First-principles data

With GGA-PBEsol, we obtain for PdSbAs in Pmn21 (+1.6% biaxial strain in the (001) plane) a density of states within about 0.2 eV of the Fermi level of 0.401 states/eV per atom, an energy relative to the unstrained cell of 6.236 meV/atom and a mean in-plane stress, positive in tension of 2.958 GPa.
With HSE06+D3(BJ), we obtain for monoclinic VF₂Cl₂ in P2/c, no. 13 (at p = 1.5 GPa) a largest spin moment on one atom of 0.985 μB.
Calculations on monoclinic CsGaTe₂ in C2/c, no. 15 (in the unit cell of CsGaSe₂) with r²SCAN yield a lowest optical phonon at the zone centre (negative if imaginary) of 42.00 cm⁻¹, a mean electronic relative permittivity of 6.061 and a long-wavelength refractive index (mean over directions) of 2.462.
Calculations on monoclinic Pb₄ZnCuO₆ in C2/m, no. 12 with GGA-PBEsol (remark: without LO-TO splitting) yield a top optical phonon of 538 cm-1.
With M06, we obtain for trigonal GeBi₄Te₇ in P3̄m1, no. 164 a calculated band gap of 1.6 eV. Experiment gives it a band gap of 0.21 eV (powder, temperature dependence of resistivity in the intrinsic region).
Calculations on rhombohedral InGa₂BAs₄ in R3m, no. 160 (-2.4% (0001) biaxial strain) with v2-sregTM yield a calculated band gap of 0.0 eV.
Calculations on tetragonal CaGaN in P4/nmm, no. 129 with PET-OMAD-S (machine-learned potential) yield a shear modulus (Hill average) of 47.57 GPa, a Young's modulus (Hill average) of 120.0 GPa, an elastic constant C11 of 135.4 GPa, an elastic constant C12 of 57.96 GPa, an elastic constant C13 of 43.11 GPa and an elastic constant C33 of 198.7 GPa.
With r²SCAN, we obtain for orthorhombic Sr₂PbO₄ in Pbam, no. 55 an energy of formation of -2.3 eV/atom. As measured, Sr2PbO4 (Pbam) has a formation enthalpy of -1565 kJ/mol (powder, 298.15 K, isoperibol solution calorimetry in 6M HCl).